First-principles data

1. Ti₄CdAg [No. 59]: DFT (PBEsol) density of states within about 0.4 eV of the Fermi energy 0.843 states/eV per atom
2. SrAu3Sn3 [Pmmn]: SevenNet-0 (machine-learned potential) (remark: doubtful: it relaxed to a cell whose proportions differ from the given one's by over 8%; without LO-TO splitting) top zone-centre optical mode 129 cm^-1
3. CaAuAs [No. 186], (112̄0)-oriented surface, 11.0 Å thin film: HSE06 hybrid DFT (remark: doubtful: it includes the strain energy of another functional's geometry) surface energy per unit area 0.59 J/m2
4. FeRhS₄ [No. 14]: SevenNet-0 (machine-learned potential) (remark: without LO-TO splitting) top zone-centre optical mode 345 cm^-1
5. Ba₄Zn₂AgAl [No. 25]: r2SCAN meta-GGA (remark: doubtful: the cell and its end members may not have kept one structure) Ba₄Zn₃Al–Ba₄Ag₃Al mixing energy (Pmm2 endmembers as reference) 8.899 meV/atom
6. RbAgCl₃ [No. 15]: DFT (PBEsol) Voigt–Reuss–Hill shear modulus 5.69 GPa, Young's modulus (Voigt–Reuss–Hill average) 14.89 GPa, Poisson's ratio (Hill) 0.309, longitudinal wave speed cL in a polycrystal 2.490 km/s, transverse sound velocity vt of the polycrystalline aggregate 1.309 km/s, Debye temperature ΘD from the average sound velocity 140.3 K
7. TiNbCo2Cu [Pmc21]: SOGGA (remark: doubtful: the cell and its end members may not have kept one structure) Ti₂Co₂Cu–Nb₂Co₂Cu mixing energy (P4/mbm endmembers as reference) 4.773 meV/atom
8. Sc₅BiTe₄ [No. 12], Se on the Te site (site 1 of 2), substituted fraction x = 1/12: PET-OMat-S (machine-learned potential) energy of substitution -1.06 eV
9. CaTi₂O₄ [No. 63], P on the Ti site, 25% P doping: optB88-vdW density of states within about 0.4 eV of the Fermi energy 0.268 states/eV per atom
10. Cu2GeS3 [Cmc21], (100) surface, 11.0 Å film: HISS calculated band gap Eg 2.40 eV [expt.: bulk Cu2GeS3 (Cc): band gap 1.59 eV (exciton photoluminescence)]
11. La₄TeSe₂S₅ [No. 1]: DFT (PBEsol) La₄Se₃S₅–La₄Te₃S₅ mixing energy (P1 endmembers as reference) 34.13 meV/atom
12. Sr₃Al₂As₄ [No. 15], Cd on the Al site, substituted fraction x = 1/8: HSE06 hybrid DFT calculated largest energy gap near the Fermi level 1.658 eV, calculated E_LUMO − E_HOMO 0.000 eV